Computed values

BeCd₄Se₅ [I-4] by GLLB-SC => hole mass (harmonic mean over directions) 0.301 m_e
ScSiGeTaO8 [I-4m2], +1.6% biaxial strain in the (001) plane by DFT (PBEsol) => volume 11.0 Å³/atom
Zr₃TiC₂Sn₂ [P3m1], +1.2% [11-20] uniaxial strain by r2SCAN meta-GGA => volume 17.4 Å³/atom
Cu₂CdSnSe₃Te [Cm] by r2SCAN meta-GGA => volume 25.9 Å³/atom
LiNbOsSn [F-43m] by PET-OMAD-S (machine-learned potential) => bulk modulus 167 GPa
V₁₂SnAs₃ [Fm-3] by DFT (PBEsol) => volume 13.3 Å³/atom
PtS [P63mc] by PET-OMat-S (machine-learned potential) => energy relative to the P42/mmc structure 433.9 meV/atom
Co₂NiCu [P2₁/m], +3% [100] uniaxial strain by r2SCAN meta-GGA => net magnetic moment 1.10 μB/atom
Sc₄RuCo₃ [P4/mmm] by PBEsol+SOC => calculated band gap 0.00 eV
PbIn2SnO6 [R-3], at 1.5 GPa by TM => calculated band gap 1.97 eV
NiAl [R-3m] by DFT-LDA (remark: doubtful: it includes the strain energy of another functional's geometry) => formation energy -0.43 eV/atom; vs measured: NiAl (CsCl type, Pm-3m): formation enthalpy = -28.3 kcal/mol (298 K)
Os₂As₂TeSe [P-1] by DFT (PBEsol) => hole mass (harmonic mean over directions) 0.577 m_e
VMoPt₄ [Pmmm] by revTPSS => density of states within about 0.2 eV of the Fermi level 0.660 states/eV per atom
TaMoRuCo₄Rh [Amm2], -3% [100] uniaxial strain by DFT (PBEsol) => density of states within about 0.2 eV of the Fermi level 0.824 states/eV per atom, energy relative to the unstrained cell 17.09 meV/atom, uniaxial stress, positive in tension -14.60 GPa
Ba2NiP2 [I4/mmm], at 2 GPa by r2SCAN meta-GGA => net magnetic moment 0.39 μB/atom
C12H12Cl4N2Pt [P-1] by rVV10 => volume 11.6 Å³/atom; vs measured: volume = 11.68 Å³/atom (173 K, diffraction)
ZrMnO4 [P21/c] by HSE06 hybrid DFT => calculated smallest direct gap 2.358 eV, largest spin moment on one atom 2.944 μB
Sn₃GeSi₈ [Cm], -1.5% [001] uniaxial strain by DFT-LDA => calculated band gap 0.00 eV
AuSn4 [I41/a] by r2SCAN meta-GGA => density 8.519 g/cm³, mean distance to the nearest neighbour 2.911 Å, lattice constant a 6.347 Å, lattice constant c 13.00 Å, shortest distance from Au to another atom 2.911 Å; vs measured: AuSn4 (Aea2): density = 8.931 g/cm³ (297.8 K, specific gravity of alloy at this composition)
C6H8P2O4S [P21/m] by DFT-LDA => mean electron effective mass 4.32 m_e
LaYO₃ [P-6m2], ε_biax = -1.6% in the (0001) plane by r2SCAN meta-GGA => mean electron effective mass 0.55 m_e
GeS₂ [P2₁/c], constrained to the SiS₂ lattice by DFT (PBEsol) (remark: doubtful) => hole mass (harmonic mean over directions) 1.215 m_e
Be3Hg2S3Te2 [I-4m2] by HSE06 hybrid DFT => formation energy -0.49 eV/atom
Bi2SO5 [P1] by SevenNet-l3i5 (machine-learned potential) => bulk modulus 39 GPa